Simulation summary

With SG4, we obtain for Ac₂NOCl (P3m1, no. 156) (remark: without LO-TO splitting) a highest zone-center phonon of 489 cm-1.
With DFT-HSE06, we obtain for YFeIrSi₂ (I4̄m2, no. 119) (remark: without LO-TO splitting) a highest zone-center phonon of 441 cm-1.
With PBEsol+D3, we obtain for CsNa2P (Fm-3m) (remark: without LO-TO splitting) a highest zone-center phonon of 162 cm-1.
Calculations on C₇H₃IN₄ (P2₁, no. 4) (at p = 4.5 GPa) with r²SCAN+D3(BJ) (remark: without LO-TO splitting) yield a highest zone-center phonon of 3252 cm-1.
With DFT-PBEsol, we obtain for 2H-SiGe (remark: without LO-TO splitting) a highest zone-center phonon of 404 cm-1. In the lab, Si0.5Ge0.5 (diamond-type random alloy, Fd-3m) shows a highest zone-centre phonon of 490 cm⁻¹ (film, 300 K, Raman scattering).
With DFT-r2SCAN, we obtain for CsNa₂As (Fm3̄m, no. 225) (remark: without LO-TO splitting) a highest zone-center phonon of 134 cm-1.
Calculations on ZrAgZn (P6̄2m, no. 189) with PET-MAD-S 1.6 (machine-learned potential) (remark: without LO-TO splitting) yield a highest zone-center phonon of 201 cm-1.
With PET-OMat-S (machine-learned potential), we obtain for Mn4IrRhSi2 (P-4m2) (remark: without LO-TO splitting) a highest zone-center phonon of 354 cm-1.
Calculations on Zr₂CoSi₂ (Immm, no. 71) with PET-OMat-S (machine-learned potential) (remark: without LO-TO splitting) yield a highest zone-center phonon of 400 cm-1.
Calculations on NaKSe (Cmme) with MACE-MPA-0 (machine-learned potential) (remark: without LO-TO splitting) yield a highest zone-center phonon of 201 cm-1.
Calculations on Ti₆Ga₂O (Fm3̄m, no. 225) with DFT-PBEsol (remark: without LO-TO splitting) yield a highest zone-center phonon of 517 cm-1.
With PET-OMat-S (machine-learned potential), we obtain for CaCePd2As2 (P-3m1) (remark: without LO-TO splitting) a highest zone-center phonon of 208 cm-1.
Calculations on Ba₄PbO₅ (I4/m, no. 87) with MACE-MPA-0 (machine-learned potential) (remark: without LO-TO splitting) yield a highest zone-center phonon of 276 cm-1.
With DFT (LDA), we obtain for delafossite copper indium oxide (R3̄m, no. 166) (-1.5% axial strain in the [11̄00] direction) (remark: without LO-TO splitting) a highest zone-center phonon of 677 cm-1. In experiments on unstrained CuInO2 (3-layer polytype, R-3m), the highest zone-centre phonon is 678 cm⁻¹ (powder, Raman).
With MACE-MPA-0 (machine-learned potential), we obtain for Pd₇GeSi₆ (P4/mmm, no. 123) (remark: without LO-TO splitting) a highest zone-center phonon of 251 cm-1.
Calculations on Ta7Fe (Im-3m) with DFT-PBEsol (remark: without LO-TO splitting) yield a highest zone-center phonon of 189 cm-1.
With SevenNet-0 (machine-learned potential), we obtain for TiMo₆Cr (Cmmm, no. 65) (remark: without LO-TO splitting) a highest zone-center phonon of 236 cm-1.
With SevenNet-0 (machine-learned potential), we obtain for SrAlGeH (P3m1, no. 156) (+2% equibiaxial strain in (101̄0), other strain components zero) (remark: without LO-TO splitting) a highest zone-center phonon of 979 cm-1. When unstrained SrAlGeH (P3m1) is measured, the highest zone-centre phonon is 1220 cm⁻¹ (powder, FT-IR absorption in a KBr pellet).
Calculations on Li₆Cu₂In (Immm, no. 71) with DFT-PBEsol (remark: without LO-TO splitting) yield a highest zone-center phonon of 420 cm-1.
With PET-OMat-S (machine-learned potential), we obtain for CoVRhSe4 (Cm) (remark: without LO-TO splitting) a highest zone-center phonon of 296 cm-1.
Calculations on Ni₅CuIn₉ (P31m, no. 157) with DFT-PBEsol (remark: without LO-TO splitting) yield a highest zone-center phonon of 220 cm-1.
Calculations on Ca4SrTe5 (R-3m) with PET-MAD-S 1.6 (machine-learned potential) (remark: without LO-TO splitting) yield a highest zone-center phonon of 227 cm-1.
With MACE-MPA-0 (machine-learned potential), we obtain for UFe₂In (Fm3̄m, no. 225) (remark: without LO-TO splitting) a highest zone-center phonon of 179 cm-1.
With DFT (LDA), we obtain for PSeCl (P2₁/m, no. 11) (remark: without LO-TO splitting) a highest zone-center phonon of 391 cm-1.
Calculations on Zn5S2SeTe2 (Cm) with PET-OMAD-S (machine-learned potential) (remark: without LO-TO splitting) yield a highest zone-center phonon of 312 cm-1.
Calculations on Cs₂La₂Bi₂S (I4/mmm, no. 139) with PET-MAD-S 1.6 (machine-learned potential) (remark: without LO-TO splitting) yield a highest zone-center phonon of 266 cm-1.
Calculations on PtAu2Cu4 (Cmmm) with EAM (force field) (remark: doubtful: it relaxed to a cell whose proportions differ from the given one's by over 8%; without LO-TO splitting) yield a highest zone-center phonon of 234 cm-1.
With DFT-PBEsol, we obtain for CaInSbSe (R3m, no. 160) (remark: without LO-TO splitting) a highest zone-center phonon of 218 cm-1.
Calculations on C28H32HgO9 (C2) with rVV10 (remark: without LO-TO splitting) yield a highest zone-center phonon of 3437 cm-1.
Calculations on Li₂SiSeO₆ (R3, no. 146) with PBE0+SOC (remark: without LO-TO splitting) yield a highest zone-center phonon of 795 cm-1.
Calculations on an isolated sheet of tungsten disulfide (ε_biax = -0.5% in plane) with DFT-r2SCAN (remark: without LO-TO splitting) yield a highest zone-center phonon of 440 cm-1.
With PET-OMat-S (machine-learned potential), we obtain for Au₅NiSb (P4/mmm, no. 123) (remark: without LO-TO splitting) a highest zone-center phonon of 144 cm-1.